Computed values

Crystal & Space group & expt. & Method & Remark & Theoretical band gap [eV] \\
\hline
Au1 Cs1 S1 & Cmcm, no. 63 & - & DFT-HSE06 & - & 2.7 \\
B1 Br1 Se3 Tl4 & R3m, no. 160 & - & DFT-r2SCAN & - & 1.5 \\
SrZnGeO4 & I-4 & - & DFT-PBEsol & - & 2.8 \\
Be2 F8 K3 Na1 & P$\bar{3}$m1, no. 164 & - & DFT-HSE06 & - & 9.4 \\
Li3SbS3 & R3c & - & DFT-HSE06 & - & 3.3 \\
holmium orthovanadate & I4$_{1}$/a, no. 88 & HoVO4 (I41/amd): band gap 3.79 eV (optical absorption) & DFT-HSE06 & 4f levels left out & 4.3 \\
CaZnGaSiP & P3m1 & - & DFT-r2SCAN & - & 0.2 \\
actinium nitride & P6$_{3}$mc, no. 186 & - & DFT-HSE06 & - & 0.8 \\
Cu1 Ga2 Li1 Te4 & I$\bar{4}$, no. 82 & - & DD-r²SCANH with spin-orbit coupling & - & 1.7 \\
Ca2HgAs2 & Cmc21 & - & DFT-HSE06 & - & 0.9 \\
thallium tellurite & P6$_{3}$, no. 173 & - & DFT-HSE06 & - & 3.2 \\
hexagonal lithium borohydride & P6$_{3}$mc, no. 186 & - & DFT-HSE06 & - & 8.1 \\
ε-indium monoselenide & - & band gap 1.31 eV (4 K, near-band-edge photoluminescence peak) & r²SCAN+rVV10 & - & 0.8 \\
Nd1 O6 Ta1 Ti1 & Pna2$_{1}$, no. 33 & - & DFT-HSE06 & 4f levels left out & 4.7 \\
Cs1 Hg1 Sc1 Te3 & Cmcm, no. 63 & - & DFT-HSE06 & - & 1.5 \\
Br2 Cs1 I1 Sn1 & Pmc2$_{1}$, no. 26 & Br2 Cs1 I1 Sn1 (alloy, Pm-3m): band gap 1.65 eV (optical absorption onset) & DFT-HSE06 & - & 0.9 \\
I1 Na1 O6 Sr2 & P2$_{1}$/c, no. 14 & - & DFT-HSE06 & - & 4.7 \\
B3 Li1 & I$\bar{4}$m2, no. 119 & - & DFT-HSE06 & - & 1.4 \\
aluminum oxyhydroxide & P6$_{3}$mc, no. 186 & - & DFT-HSE06 & - & 7.9 \\
H3 I3 O1 Pb1 & R3, no. 146 & - & DFT-HSE06 & - & 3.7 \\
As2 Ge2 Mg1 S2 & R$\bar{3}$m, no. 166 & - & DFT-HSE06 & - & 1.7 \\
Al1 O4 Ti1 Tl1 & Imm2, no. 44 & - & DFT-HSE06 & - & 4.5 \\
Cu1 In1 Pd2 & I4/mmm, no. 139 & - & DFT-PBEsol & - & 0.0 \\
Na7(HPO4)2(PO4) & Pc & - & DFT-r2SCAN & - & 4.5 \\